Computed values

Q: What does LAK give for rutile MoO2 [P42/mnm]?
A: The magnetic moment is 0.67 μB per atom.

Task: estimate the SevenNet-0 (machine-learned potential) result for trigonal KNaSnF<sub>6</sub> [P312].
Answer: C<sub>44</sub> 10.99 GPa, Poisson's ratio (Voigt–Reuss–Hill average) 0.296, longitudinal sound speed in the polycrystalline material 3.440 km/s, isotropic aggregate V<sub>S</sub> 1.851 km/s and Debye temperature from elastic wave velocities 233.8 K

Q: What does HSE give for rhombohedral KNbO<sub>3</sub> (+1.5% uniaxial strain along [1-100])?
A: The computed band gap E<sub>g</sub> is 3.40 eV.

Task: estimate the rev-vdW-DF2 result for trigonal Zr<sub>3</sub>SSe<sub>3</sub>Te<sub>2</sub> [P3m1].
Answer: computed band gap E<sub>g</sub> 0.00 eV

Task: estimate the GGA-PBEsol result for tetragonal Tl<sub>2</sub>HSCl [P4mm] (remark: doubtful).
Answer: average high-frequency dielectric constant 6.718

Task: estimate the LDA (VWN) result for hexagonal HfBe<sub>2</sub> [P6/mmm].
Answer: density of states within about 0.2 eV of the Fermi energy 0.558 states/eV per atom and Fermi velocity averaged over the Fermi surface 4.760 10⁵ m/s

Task: estimate the r²SCAN result for monoclinic TlVBr<sub>6</sub> [C2/m].
Answer: calculated density 4.538 g/cc, mean nearest-neighbor separation 2.543 Å, length of lattice vector a 10.31 Å, unit cell dimension b 7.468 Å, c 8.225 Å and angle β between the conventional lattice vectors a and c 121.9 degrees

Q: What does r²SCAN give for rhombohedral CaSr<sub>4</sub> [R-3m] (on the lattice of BaSr4)?
A: The c-axis resistivity–mean free path product is 17.77 10⁻¹⁶ Ω m².

Task: estimate the MS-PBEl result for NiAs-type CrTe.
Answer: volume 23.5 Å^3/atom
When it is measured, the volume is 21.31 Å³/atom (diffraction).

Q: What does LDA give for monoclinic Al<sub>2</sub>Ga<sub>2</sub>N<sub>3</sub>As [Cm]?
A: The density of states within about 0.4 eV of the Fermi energy is 0.051 states/eV per atom.

Q: What does HSE give for rhombohedral ZnIn<sub>4</sub>As<sub>4</sub>S [R3m] (on the lattice of ZnIn4P4S)?
A: The computed band gap E<sub>g</sub> is 0.83 eV.

Task: estimate the GW (G₀W₀@HSE06) result for BaSe [R3m].
Answer: computed direct gap E<sub>g</sub>,dir 3.922 eV
Experiment gives BaSe (NaCl type, Fm-3m) a smallest direct gap of 3.66 eV (single crystal, 2 K, direct gap at X point).

Task: estimate the CHGNet 0.3.0 (machine-learned potential) result for YNbO4 [P2/c] (-1.2% uniaxial strain along [100]).
Answer: lowest optical-branch frequency at the BZ center (negative for an imaginary mode) 107.8 cm-1

Task: estimate the r²SCAN result for orthorhombic Cr<sub>2</sub>FeAl [Pmmm] (-2.4% biaxial strain in the (001) plane) (remark: without LO-TO splitting).
Answer: maximum zone-center phonon frequency (no LO-TO splitting) 417 cm-1

Q: What does SevenNet-0 (machine-learned potential) give for tetragonal LaIr<sub>2</sub>B<sub>2</sub>N [I4/mmm] (-0.8% uniaxial strain along [001]) (remark: without LO-TO splitting)?
A: The maximum zone-center phonon frequency (no LO-TO splitting) is 734 cm-1.

Task: estimate the LDA result for Cu2YGaS4 [I-4].
Answer: volume 19.8 Å^3/atom

Q: What does SCAN+rVV10 give for IO2F [Cc]?
A: The volume is 14.9 Å^3/atom.

Q: What does r²SCAN give for PbZn3S2Se2 [Cmm2]?
A: The volume is 23.8 Å^3/atom.

Q: What does rev-vdW-DF2 give for Mg2SrWO6 [C2/m]?
A: The harmonic average of the effective mass of holes over crystal directions is 1.728 m0.

Task: estimate the HSEsol+SOC result for monoclinic TiReSn<sub>2</sub>S<sub>8</sub> [C2/m].
Answer: computed band gap E<sub>g</sub> 0.00 eV

Task: estimate the r²SCAN result for rhombohedral Ga<sub>3</sub>AlAs<sub>2</sub>Sb<sub>2</sub> [R3m] (+1% uniaxial strain along [1-100]).
Answer: energy difference ΔE with respect to the unstrained lattice 0.747 meV atom⁻¹ and uniaxial normal stress (compression negative) 0.943 GPa

Task: estimate the r²SCAN+SOC result for trigonal Cu<sub>2</sub>Ga [P-3m1].
Answer: density of states within about 0.2 eV of the Fermi energy 0.211 states/eV per atom

Task: estimate the r²SCAN result for trigonal K<sub>2</sub>BaMnBr<sub>6</sub> [P-3m1].
Answer: m<sub>e</sub>* 1.15 m0

Task: estimate the vdW-DF result for monoclinic LiLu<sub>2</sub>TaO<sub>6</sub> [P2<sub>1</sub>/c] (on the lattice of LiLa2TaO6).
Answer: computed band gap E<sub>g</sub> 3.99 eV